{"compound": "orthorhombic RuCu", "space_group": "No. 65", "method": "DFT-PBEsol", "DOS within ~0.2 eV of EF [states/eV per atom]": 1.298, "mean Fermi velocity ⟨vF⟩ [10⁵ m/s]": 3.572}
{"compound": "monoclinic Mo5Ag", "space_group": "No. 10", "system": "uniaxial strain ∥ [001]: +1%", "method": "MACE-MPA-0 (machine-learned potential)", "cell volume per atom [Å³/atom]": 16}
{"compound": "SnGeO4", "space_group": "P21/c", "system": "+3% biaxial strain in the (001) plane", "method": "DFT (LDA)", "me* [m0]": 0.15}
{"compound": "trigonal Sn4Ge9C3", "space_group": "No. 156", "method": "DFT-PBEsol", "ΔEf [eV/atom]": 0.5}
{"compound": "TaWCo6", "space_group": "Fm-3m", "method": "DFT (r2SCAN)", "cell volume per atom [Å³/atom]": 11}
{"compound": "orthorhombic LaNbO4", "space_group": "No. 31", "method": "DFT-PBEsol", "calculated minimum direct band gap [eV]": 2.982, "experimental value": "LaNbO4 (monoclinic fergusonite, C2/c): band gap = 4.35 eV (powder, UV-vis diffuse reflectance)"}
{"compound": "CuSe2O5", "space_group": "C2/c", "system": "+1.5% biaxial strain in the (010) plane", "method": "r²SCAN+D3(BJ)", "remark": "not the ground state; doubtful", "highest spin moment of any atom [μB]": 0.648, "strain energy per atom [meV atom⁻¹]": 0.458, "experimental value": "unstrained CuSe2O5 (monoclinic, C2/c): ordered moment = 0.52 μB (single crystal, for Cu, 6 K, single-crystal neutron diffraction)"}
{"compound": "monoclinic Li2GaAlO4", "space_group": "No. 12", "system": "(001) in-plane biaxial strain of +2%", "method": "DFT-PBE", "strain energy per atom [meV atom⁻¹]": 4.705, "mean in-plane normal stress in the tension-positive convention [GPa]": 4.368}
{"compound": "cubic KI", "space_group": "No. 221", "method": "DFT-PBE", "hole effective mass mh* harmonically averaged over directions [m0]": 0.890, "shear modulus (VRH average) [GPa]": 5.34, "modulus of elasticity (Hill average) [GPa]": 14.04, "elastic stiffness coefficient c11 [GPa]": 31.60, "elastic stiffness coefficient c12 [GPa]": 3.09, "experimental value": "KI (Fm-3m): shear modulus = 6 GPa, Young's modulus = 14 GPa"}
{"compound": "orthorhombic Ag5PS4Cl2", "space_group": "No. 38", "system": "(010) in-plane biaxial strain of -0.8%", "method": "DFT-PBE", "cell volume per atom [Å³/atom]": 22, "experimental value": "unstrained Ag5PS4Cl2 (Amm2): volume = 21.53 Å³/atom (diffraction)"}
{"compound": "rhombohedral LiSbF6", "space_group": "No. 148", "method": "SevenNet-l3i5 (machine-learned potential)", "lowest zone-centre optic mode frequency (negative when imaginary) [cm-1]": -108.0}
{"compound": "tetragonal Fe2PCl", "space_group": "No. 99", "method": "DFT (r2SCAN)", "remark": "doubtful: it includes the strain energy of another functional's geometry", "ΔEf [eV/atom]": 0.1}
{"compound": "rhombohedral HfAlC2", "space_group": "No. 166", "method": "optB88-vdW", "DOS within ~0.2 eV of EF [states/eV per atom]": 0.544, "mean Fermi velocity ⟨vF⟩ [10⁵ m/s]": 4.458}
{"compound": "monoclinic Sr2ZrPbO6", "space_group": "No. 12", "method": "DFT (LDA)", "me* [m0]": 0.38}
{"compound": "orthorhombic WVC2", "space_group": "No. 25", "system": "(001) in-plane biaxial strain of +2%", "method": "revTPSS", "DOS within ~0.2 eV of EF [states/eV per atom]": 0.730, "mean Fermi velocity ⟨vF⟩ [10⁵ m/s]": 3.083}
{"compound": "tetragonal SnS2", "space_group": "No. 122", "method": "PBE+D3", "bulk elastic modulus [GPa]": 20, "experimental value": "SnS2 (berndtite, P-3m1): bulk modulus = 29 GPa (single crystal, linear P-V fit to 5 GPa, static compression)"}